Simulation summary

orthorhombic AlMnBa2O5 [Imma] by DFT (r2SCAN) → maximum atom-resolved spin moment 3.850 Bohr magnetons
Bi-IV [Cmce], +0.5% biaxial strain in the (100) plane by DFT (PBEsol) → volume per atom 31.0 Å3/atom; vs experiment: unstrained Bi (R-3m): volume = 34.99 Å³/atom (4 K, diffraction)
cubic BiTlCs2Br6 [Fm-3m], -0.75% biaxial strain parallel to (001) by DFT (PBE) → ρ 4.413 g cm⁻³, average nearest-neighbor distance 3.171 angstrom, smallest first-neighbour distance of cesium 4.244 angstrom, largest Cs–ligand distance in the first coordination shell 4.264 angstrom, ε⊥ (normal to the (001) plane) 0.214 %
cubic LuSc3N [Pm-3m] by DFT (PBE) → enthalpy of formation -0.56 eV per atom